According to PET-OMat-S (machine-learned potential), GaBNP (P3m1, #156) has a V/N of 12.0 Å³/atom.

At the PBE+D3(BJ) level, VSnS$_4$ (P$\bar{3}$m1, #164) shows a V/N of 19.6 Å³/atom.

At the PBEsol level, Ga$_4$InN$_5$ (R$\bar{3}$m, #166) (+1% equibiaxial strain in (0001)) shows a V/N of 10.2 Å³/atom.

According to PBEsol, MgCdZn$_2$O$_4$ (Amm2, #38) (+1.6% uniaxial deformation along [010]) has a V/N of 13.6 Å³/atom.

At the PBE level, alpha-Hg$_3$S$_2$Cl$_2$ (pressure: 2 GPa) shows a V/N of 25.9 Å³/atom. When Hg3S2Cl2 (I213) at ambient pressure is measured, the volume is 25.60 Å³/atom (diffraction).

According to MACE-MPA-0 (machine-learned potential), BaSrHf2O6 (Pmm2) has a V/N of 14.5 Å³/atom.

At the LDA level, Hf$_3$S$_4$Se$_2$ (P$\bar{3}$m1, #164) (+2% equibiaxial strain in (0001)) shows a V/N of 22.1 Å³/atom.

According to PET-OMAD-S (machine-learned potential), defect chalcopyrite ZnGa2Se4 (I-4) has a V/N of 23.5 Å³/atom.

At the r2SCAN+D3(BJ) level, antifluorite K$_2$Te (pressure: 2 GPa) shows a V/N of 39.9 Å³/atom. Experimentally, K2Te (Fm-3m) at ambient pressure has a volume of 45.15 Å³/atom (diffraction).

According to PET-OMat-S (machine-learned potential), VTiC$_2$ (R$\bar{3}$m, #166) has a V/N of 9.6 Å³/atom.

According to PBE, Ce$_4$AuPdCu$_2$ (Pmmm, #47) (pressure: 3 GPa) has a V/N of 20.6 Å³/atom.

According to PET-OMat-S (machine-learned potential), Pd$_2$Au$_3$In$_2$Si$_3$ (P2/m, #10) has a V/N of 18.4 Å³/atom.

At the PET-OMat-S (machine-learned potential) level, ReRu (P3m1, #156) shows a V/N of 14.4 Å³/atom.

At the PBEsol level, BaCaHf$_2$O$_6$ (Imm2, #44) shows a V/N of 13.5 Å³/atom.

At the MEAM (force field) level, MnCo (P$\bar{6}$m2, #187) shows a V/N of 11.5 Å³/atom.

According to r2SCAN+D3(BJ), In$_3$GaTe$_2$S$_2$ (P3m1, #156) has a V/N of 29.7 Å³/atom.

According to vdW-DF-cx, Pb$_2$ZrTiO$_6$ (Pmm2, #25) has a V/N of 13.6 Å³/atom.

According to vdW-DF-C09, B2 ZnAg has a V/N of 15.1 Å³/atom. As measured, it has a volume of 15.72 Å³/atom (diffraction).

At the PBEsol level, SiGe3 (R3m) shows a V/N of 22.2 Å³/atom.

According to PBEsol, AlInN2 (Cm) has a V/N of 10.5 Å³/atom.

At the MACE-MPA-0 (machine-learned potential) level, Al$_3$Ag (Pm$\bar{3}$m, #221) shows a V/N of 16.7 Å³/atom.

According to PET-OMAD-S (machine-learned potential), LiAg$_3$Cl$_2$Br$_2$ (P4mm, #99) (+1% uniaxial deformation along [100]) has a V/N of 21.2 Å³/atom.

According to MACE-MPA-0 (machine-learned potential), Cd2SeTe (R3m) has a V/N of 33.4 Å³/atom.

At the LDA level, Si2CGe (P-6m2) shows a V/N of 18.2 Å³/atom.